Simulation summary

According to SevenNet-l3i5 (machine-learned potential), monoclinic PtAuO₂ [P2/m] has a lowest optical phonon frequency at Γ (imaginary shown as negative) of 24.79 1/cm.
At the hybrid DFT (HSE06) level, tetragonal FePt₃ [I4/mmm] (+1.5% biaxial strain in the (001) plane) shows a net spin moment of 1.2 Bohr magnetons per atom. When unstrained Fe0.25Pt0.75 (alloy, Fm-3m) is measured, the saturation moment per atom is 0.94 μB (4.2 K, magnetization).
At the DFT (r2SCAN) level, tetragonal ordered Hf₀.₅Ti₂.₅Sn₂ [P4/m] (+1.5% biaxial strain in the (001) plane, other dimensions held) shows an average distance from each atom to its closest neighbor of 2.802 Å, a smallest first-neighbour distance of tin of 2.776 Å and a distance from tin to the furthest atom in its first coordination sphere of 2.958 Å.
At the DFT (r2SCAN) level, tetragonal Sr₃MnFeO₇ [I4mm] shows a net spin moment of 0.6 Bohr magnetons per atom.
At the rVV10 level, tetragonal Tl₂Sc₂Bi₂S [I4/mmm] shows a cell volume per atom of 31 Å³ per atom.
At the hybrid DFT (HSE06) level, scheelite scandium vanadate (-0.8% uniaxial strain along [110]) shows a computed E_g^dir of 4.042 eV, an E_strain of 0.291 meV atom⁻¹ and a uniaxial tensile stress (negative in compression) of -0.974 GPa. In experiments on unstrained ScVO4 (I41/amd), the optical gap is 3.49 eV (77 K, lowest band of the luminescence excitation spectrum).
At the PET-OMat-S (machine-learned potential) level, monoclinic WMoPAs₃ [Cm] shows a lowest optical phonon frequency at Γ (imaginary shown as negative) of 134.3 1/cm.
According to DFT (PBEsol), rhombohedral In₄Al₃P₄As₃ [R3m] (at 1.5 GPa) has a cell volume per atom of 24 Å³ per atom.
According to HSE12, tetragonal Y₂RePt₃Si₄ [P4̄m2] has an electronic density of states near the Fermi level (within about 0.2 eV) of 0.242 states/eV per atom.
At the optB88-vdW level, monoclinic Bi₂WO₆ (bismuth tungstate) [C2/m] shows a computed energy band gap of 2.0 eV.
At the N12 level, hexagonal URhIn [P6̄2m] shows a net spin moment of 0.7 Bohr magnetons per atom.
According to DFT (r2SCAN), tetragonal Mg₄CoSTe₄ [I4̄] has a mass per unit volume of 3.880 g/cm^3, an average distance from each atom to its closest neighbor of 2.540 Å, an a-axis lattice constant of 9.795 Å, a c-axis lattice parameter of 6.232 Å and an average distance from the Co site to its 4 nearest neighbors of 2.607 Å.
According to vdW-DF3-opt2, hexagonal CrW₃C₂N₂ [P6̄m2] has an electronic density of states near the Fermi level (within about 0.2 eV) of 0.364 states/eV per atom.
According to TPSS, KZn4As3 [P4/mmm] (remark: doubtful: the gap is so narrow that the bands may be crossed or inverted) has a computed energy band gap of 0.1 eV.
At the DFT (PBEsol) level, SrNb2O6 [P-31m] shows a polycrystalline shear modulus in the Voigt-Reuss-Hill approximation of 42.39 GPa, a Hill Young's modulus E_H of 111.5 GPa, a single-crystal elastic constant C11 of 233.4 GPa, a single-crystal elastic constant C12 of 128.2 GPa and a single-crystal elastic constant C13 of 54.67 GPa.
At the DFT (r2SCAN) level, monoclinic MgCu₇O₈ [Cm] shows a cell volume per atom of 11 Å³ per atom.
At the hybrid DFT (HSE06) level, cubic RhPtAl₂ [Fm3̄m] (on the lattice of RhNiAl2) shows a computed energy band gap of 0.0 eV.
At the DFT (r2SCAN) level, orthorhombic RhNiAgAl₃ [Amm2] shows an a-axis lattice constant of 2.969 Å, a unit-cell parameter b of 4.276 Å, a c-axis lattice parameter of 12.87 Å, a mass per unit volume of 7.120 g/cm^3 and an average distance from each atom to its closest neighbor of 2.530 Å.
At the LAK level, an isolated sheet of AgF (silver fluoride) shows an EA of 4.8 eV.
At the r2SCAN+rVV10 level, tetragonal FeMoSe₄Cl [P4/nmm] shows an electronic density of states near the Fermi level (within about 0.4 eV) of 0.517 states/eV per atom, a spin polarization near E_F of -9.80 % and a max. atomic spin moment m_s of 3.574 Bohr magnetons.
According to PET-OMAD-S (machine-learned potential), tetragonal Ca₂AuCu₄As₃ [P4̄m2] (+1.2% biaxial strain in the (001) plane) has a cell volume per atom of 17 Å³ per atom.
According to WC, hexagonal Ti₂ZrRuN₄ [P6̄m2] (on the lattice of Ti2MoRuN4) has an electronic density of states near the Fermi level (within about 0.2 eV) of 0.568 states/eV per atom.
At the SevenNet-0 (machine-learned potential) level, zircon-type LuVO4 [I41/amd] (-1% uniaxial strain along [110]) shows a cell volume per atom of 13 Å³ per atom. Experimentally, unstrained LuVO4 (I41/amd) has a volume of 12.80 Å³/atom (298 K, diffraction).
At the hybrid DFT (HSE06) level, double perovskite LiLa₂RuO₆ (+1.2% biaxial strain in the (001) plane) shows a net spin moment of 0.3 Bohr magnetons per atom.